DFT results

With r2SCAN+rVV10, we obtain for CsTlF₄ (space group No. 14) a mean atomic volume of 19 A^3/atom. Calculations on Heusler LuPt₂In with PBE yield a mean atomic volume of 19 A^3/atom. Calculations on SrMgPt (space group No. 62) with r²SCAN yield a mean atomic volume of 24 A^3/atom. Calculations on LiBi₃O₄I₂ (space group No. 63) with r2SCAN+D4 yield a mean atomic volume of 21 A^3/atom. With PBE, we obtain for KEuS2 (space group R-3m) a mean atomic volume of 28 A^3/atom. As measured, KEuS2 (R-3m) has a volume of 26.45 Å³/atom (302 K, diffraction). With r²SCAN, we obtain for LiBiO₂ (space group No. 72) a mean atomic volume of 16 A^3/atom. Measurements on it find a volume of 14.51 Å³/atom (diffraction). With r2SCAN+rVV10, we obtain for Ca2Bi2TeCl5 (space group P-3m1) a mean atomic volume of 30 A^3/atom. With r²SCAN, we obtain for Ba₈LaFe (space group No. 164) a mean atomic volume of 59 A^3/atom. Calculations on Tl₂SnS₃ (space group No. 12) with r²SCAN yield a mean atomic volume of 28 A^3/atom. As measured, Tl2SnS3 (C2/m) has a volume of 27.15 Å³/atom (diffraction). Calculations on Li₃Gd₅Pt₃Te₉ (space group No. 157) with r2SCAN+rVV10 yield a mean atomic volume of 28 A^3/atom. With r²SCAN, we obtain for Ag2CuF6 (space group P21/c) a mean atomic volume of 14 A^3/atom. With r2SCAN+rVV10, we obtain for BaNbO₃Br (space group No. 107) a mean atomic volume of 18 A^3/atom. With r²SCAN, we obtain for Rb₂AgBiBr₆ (space group No. 225) a mean atomic volume of 36 A^3/atom. Calculations on YOI (yttrium oxyiodide) (space group No. 166) with HSE06+D3 yield a mean atomic volume of 22 A^3/atom. Calculations on MnFe₅Pt₂ (space group No. 115) with r²SCAN yield a mean atomic volume of 13 A^3/atom. Calculations on KLiBe₂Cl₆ (space group No. 15) (non-spin-polarized) with PBE yield a mean atomic volume of 23 A^3/atom. With r2SCAN+U, we obtain for CdFeF₄ (space group No. 109) a mean atomic volume of 14 A^3/atom. With r²SCAN, we obtain for BaZrTeO₆ (space group No. 188) a mean atomic volume of 16 A^3/atom. With PBE, we obtain for Fe₉Rh₃Si₄ (space group No. 215) a mean atomic volume of 12 A^3/atom. With r²SCAN, we obtain for ScB₃C (space group No. 65) a mean atomic volume of 10 A^3/atom. With r2SCAN+rVV10, we obtain for HgHfO₃ (space group No. 167) a mean atomic volume of 13 A^3/atom. Calculations on AgIrF₆ (space group No. 132) with PBE yield a mean atomic volume of 15 A^3/atom. Calculations on Ac₂VTcO₆ (space group No. 148) with r²SCAN yield a mean atomic volume of 13 A^3/atom. Calculations on C3O3N3Cl3 (space group C2/c) with r2SCAN+D4 yield a mean atomic volume of 16 A^3/atom.